r²SCAN+SOC gives the (10-10) surface of Mg6RhBi2 (P-62m) (7.0 Å film) an average DOS within approximately ±0.2 eV of the Fermi level of 0.272 states/eV per atom. r²SCAN predicts that orthorhombic Hg₃La₂Mg₃Pd₆Sr (F222, No. 22) has a mean atomic volume of 21.8 Å^3/atom. In the lab, AgInSe2 (chalcopyrite, I-42d) shows a band gap of 1.24 eV (direct). HSE03 predicts that rhombohedral AgInSe₂ (R3m, No. 160) has a theoretical VBM–CBM gap of 0.00 eV. HSE06 predicts that triclinic Cd₂Hg₄SSe₅ (P1, No. 1) has a theoretical VBM–CBM gap of 0.46 eV. rev-vdW-DF2 gives a sheet of W2SeTe3 (P2/m) (2 layers) an electron affinity of 3.55 eV. In experiments on AgGaTe2 (I-42d), the volume is 29.51 Å³/atom (diffraction). AM05 predicts that tetragonal AgGaTe₂ (P4̄m2, No. 115) has a mean atomic volume of 31.0 Å^3/atom. r²SCAN predicts that tetragonal AgC₂K (P4₂/mmc, No. 131) has a mean atomic volume of 24.7 Å^3/atom. r²SCAN gives tetragonal Cd₄CsP₃ (P4/mmm, No. 123) an a-axis length of 4.441 angstrom and a lattice parameter c of 10.70 angstrom. PBEsol predicts that Pt-site Ru (Ru_Pt) in A15 Nb₃Pt (Pm3̄n, No. 223) (25% Ru) has an average DOS within approximately ±0.4 eV of the Fermi level of 0.946 states/eV per atom. r²SCAN gives monoclinic ordered Ta₈Al₀.₅Ga₀.₅ (C2/m, No. 12) an average DOS within approximately ±0.4 eV of the Fermi level of 0.887 states/eV per atom. r²SCAN predicts that the (100) surface of SrRuRhSi2 (I-4m2) (6.2 Å film) has a vacuum work function of 3.86 eV. PBEsol predicts that a neutral Cr monovacancy (V_Cr) in trigonal CCrMo (P3m1, No. 156) (27-atom cell) has an average DOS within approximately ±0.4 eV of the Fermi level of 0.662 states/eV per atom. r²SCAN gives the (100) face of tetragonal InN₃ScY (P4/nmm, No. 129) (5.0 Å film) a vacuum work function of 3.73 eV. PBEsol gives tetragonal ScV₂ (I4/mmm, No. 139) an average DOS within approximately ±0.2 eV of the Fermi level of 0.994 states/eV per atom, a mean Fermi speed of 2.673 10⁵ m/s, a polycrystalline shear modulus in the Voigt-Reuss-Hill approximation of 54.32 GPa, a Hill-averaged Young's modulus of 140.7 GPa, a stiffness matrix element C11 of 199.4 GPa and a stiffness matrix element C12 of 74.27 GPa. r²SCAN gives a neutral O monovacancy (V_O) (next to 1 Ir) in rhombohedral IrLa₆O₁₂ (R3̄, No. 148) (38-atom cell, from the pure elements) a ΔEf of 3.11 eV. r²SCAN gives the (110) surface of HfTiTaPd (P4mm) (11.4 Å film) an average nearest-neighbor distance of 2.722 angstrom, a slab thickness between the outermost nuclei of 9.318 angstrom and a shortest interatomic contact of 2.619 angstrom. HSE06 predicts that the (010) face of orthorhombic Al₂As₅GaIn₂ (Imm2, No. 44) (8.3 Å film) has a surface energy γ of 0.65 J m⁻². LDA gives a film, in (101̄0) orientation, of AsHf₆Sb₂ (about 13 Å thick (on the ordered crystal's own axes)) an average DOS within approximately ±0.2 eV of the Fermi level of 0.669 states/eV per atom. LDA gives In-site Tl (Tl_In) in monoclinic AgInSe₃Zn (Cm, No. 8) (1 in 6) (remark: doubtful: it includes the strain energy of another functional's geometry) a substitutional energy of 0.93 eV. r²SCAN+rVV10 gives a two-dimensional crystal of monoclinic MoS₂TaTe₂ (Pm, No. 6) (2 layers) an average DOS within approximately ±0.2 eV of the Fermi level of 0.591 states/eV per atom. HSE06 gives the (100) surface of La2Ir2Cu (Immm) (8.6 Å film) a theoretical VBM–CBM gap of 0.00 eV. HSE06 predicts that Nb substituting for Ti (14-fold site) in Ti6Ga2C (P-62m) (1 in 18) has an average DOS within approximately ±0.4 eV of the Fermi level of 0.450 states/eV per atom. r²SCAN+D3(BJ) predicts that majindeite (Mg₂Mo₃O₈) (remark: doubtful: it includes the strain energy of another functional's geometry) has an enthalpy of formation of -2.39 eV per atom. HSE06 predicts that Hg-site Ga (Ga_Hg) in orthorhombic Cu₂HgSe₂SiTe₂ (Fmm2, No. 42) (1 in 4) has a theoretical energy gap between occupied and unoccupied states of 0.000 eV.